Computed values

NiCu in I4_1/amd, no. 141, (001) in-plane biaxial strain of +0.75% by DFT-PBE (remark: doubtful) -> mean in-plane stress, positive in tension 0.878 GPa
Li2NbBiO6 in R-3, no. 148, (0001) in-plane biaxial strain of +1.5% by DFT-PBE -> volume 11.8 Å³ per atom
GeSSe in Cc, no. 9, -3% uniaxial deformation along [001] by DFT-PBE -> lattice constant a 8.311 Å, lattice constant b 8.593 Å, lattice constant c 5.981 Å, density 3.744 g/cm³, mean distance to the nearest neighbour 2.300 Å, shortest distance from Se to its first shell of neighbours 2.393 Å [experiment: unstrained GeSSe (α): density = 4 g/cm³]
CaPd2Ge2 in I4/mmm, no. 139 by DFT (LDA) (remark: doubtful: it includes the strain energy of another functional's geometry) -> energy of formation -0.73 eV per atom
4H-Ge in P63/mmc, +2.25% biaxial strain in the (10-10) plane by DFT-PBEsol -> volume 23.8 Å³ per atom [experiment: unstrained Ge (Fd-3m): volume = 22.64 Å³/atom (298 K, diffraction)]
Li2TaNbO6 in R3, no. 146, (11-20) in-plane biaxial strain of +0.5% by DFT-PBE -> volume 10.9 Å³ per atom
ZrWTe8 in P422, no. 89 by DFT-PBEsol -> density of states within about 0.2 eV of the Fermi level 0.305 states/eV per atom
NaFe2O3 in P-3m1, no. 164, +1.5% uniaxial deformation along [1-100] by DFT-r2SCAN (remark: not the ground state) -> calculated band gap 0.00 eV
Hf3SSe5, two-dimensional crystal by revTPSS -> calculated band gap 0.54 eV
Al2ZrO5 in Cmcm, no. 63, (001) in-plane biaxial strain of +1% by DFT-r2SCAN -> longest distance from Al to its first shell of neighbours 2.211 Å, strain normal to the (001) plane -1.078 %
MgGa2SiO6 in P-6m2, no. 187 by DFT-PBEsol -> volume 10.0 Å³ per atom
cubic perovskite SrFeO3 in Pm-3m by PET-OMat-S (machine-learned potential) -> bulk modulus 128 GPa [experiment: bulk modulus = 146 GPa]
NbMoN2 in P3m1, no. 156 by PET-OMat-S (machine-learned potential) -> shear modulus (Hill average) 16.37 GPa, Young's modulus (Hill average) 48.01 GPa, elastic constant C11 238.6 GPa, elastic constant C12 214.9 GPa, elastic constant C13 218.4 GPa, elastic constant C33 480.2 GPa
HfZrCN in P-6m2 by DFT-PBE -> volume 12.4 Å³ per atom
aluminum nitride, constrained to the WN lattice by PET-MAD-S 1.6 (machine-learned potential) -> elastic constant C11 411.8 GPa, elastic constant C12 164.9 GPa, elastic constant C13 -138.3 GPa, elastic constant C33 -316.7 GPa, elastic constant C44 45.19 GPa [experiment: unstrained AlN (P63mc): C11 = 410 GPa; unstrained AlN (wurtzite, P63mc): C12 = 140 GPa (300 K), C13 = 99 GPa (298 K), C33 = 395 GPa, C44 = 125 GPa (298 K)]
Ba4ScSbTa2O12 in P4/mmm, no. 123, +2% uniaxial deformation along [110] by DFT-PBEsol -> volume 14.4 Å³ per atom